DFT results

1. Mg3ZnSe2Te2 (R3m), on the lattice of Cd3ZnSe2Te2: PBEsol0 computed band gap Eg 2.71 eV
2. trigonal Rh3 Sb1 Zn2 (P-3m1), +3% uniaxial strain along [11-20]: BEEF-vdW average volume per atom 15.3 Å³ per atom
3. monoclinic Br4 I2 In1 Mg1 Tl1 (C2): PET-OMAD-S+D3(BJ) (machine-learned potential) average volume per atom 32.7 Å³ per atom
4. tetragonal Ba1 Ge1 Mn1 (P4/nmm): PET-OMat-S (machine-learned potential) average volume per atom 29.9 Å³ per atom [measured: volume 26.93 Å³/atom (diffraction)]
5. hexagonal C2 S1 Ti4 Zn1 (P-6m2): SG4 average DOS within approximately ±0.2 eV of the Fermi level 0.513 states/eV per atom
6. tetragonal Au2 Mg1 Se4 Si1 (I-42m): GGA-PBEsol formation enthalpy -0.35 eV per atom
7. orthorhombic Cd4 Hg1 Se2 Te3 (Imm2): r2SCAN+rVV10 mh* (harmonic average over directions) 0.158 mₑ
8. monoclinic Co1 Ge2 N2 S2 (C2/m), at 2 GPa: rVV10 computed band gap Eg 0.00 eV
9. beta-zinc pyrophosphate: HSE computed band gap Eg 5.88 eV
10. triclinic SbBr3 (antimony tribromide) (P-1), at 4 GPa: HSE06+D3(BJ) lowest zone-center optical phonon frequency (negative if imaginary) -37.38 cm⁻¹
11. orthorhombic NiB (nickel monoboride) (Cmcm): BEEF-vdW average DOS within approximately ±0.2 eV of the Fermi level 0.308 states/eV per atom, mean Fermi velocity ⟨vF⟩ 4.340 10⁵ m/s
12. orthorhombic C2 Hf1 Nb1 Ta1 (Imm2), +1% biaxial strain in the (001) plane: MACE-MPA-0 (machine-learned potential) lowest zone-center optical phonon frequency (negative if imaginary) 106.3 cm⁻¹
13. orthorhombic Nb2 P4 Ta1 W1 (Pmm2): OFR2 average DOS within approximately ±0.2 eV of the Fermi level 0.408 states/eV per atom
14. monoclinic Mg1 Sn2 (C2/m): HISS (remark: doubtful: the k-mesh, or the interpolation on it, may be too coarse) average DOS within approximately ±0.2 eV of the Fermi level 0.400 states/eV per atom, mean Fermi velocity ⟨vF⟩ 12.78 10⁵ m/s
15. tetragonal Au3 Hf2 Rh1 (P4mm): HISS bulk modulus 183 GPa
16. SrAl2O4 (Pnma), at 10 GPa: WC computed band gap Eg 4.49 eV [measured: SrAl2O4 (P21) at ambient pressure: optical gap 6.5 eV (onset of fundamental absorption in VUV spectra)]
17. tetragonal Cu2 Mg1 Si1 Te4 (I-42m): PET-OMat-S (machine-learned potential) (remark: without LO-TO splitting) top zone-centre optical mode 347 cm⁻¹
18. ZrSiO4 (I-4m2): SCAN0 computed smallest valence-to-conduction band gap at the same k-point 5.957 eV
19. monoclinic NaHSe (sodium hydrogen selenide) (C2): r²SCAN (remark: doubtful) mh* (harmonic average over directions) 1.443 mₑ
20. trigonal Be3 S4 Te2 Zn3 (P3m1): HSE average electron effective mass 0.24 mₑ
21. MnFe2ZnN (P4/mmm), +2% biaxial strain in the (110) plane: PBEsol+DMFT maximum dynamically screened moment of a d shell in the paramagnetic state 3.146 μ_B, largest equal-time local magnetic moment of any d shell 3.387 μ_B
22. tetragonal WGe2 (tungsten digermanide) (I4/mmm): BLYP average volume per atom 16.5 Å³ per atom
23. Nb3CuAu2Zn6 (Cmmm): r2SCAN+SOC average DOS within approximately ±0.4 eV of the Fermi level 0.380 states/eV per atom, formation energy referenced to the P4/mmm phases of NbCuZn2 and NbAuZn2 -6.713 meV/atom
24. tetragonal As4 Ge1 Mg2 Si1 (I-4): MACE-MPA-0 (machine-learned potential) average volume per atom 24.8 Å³ per atom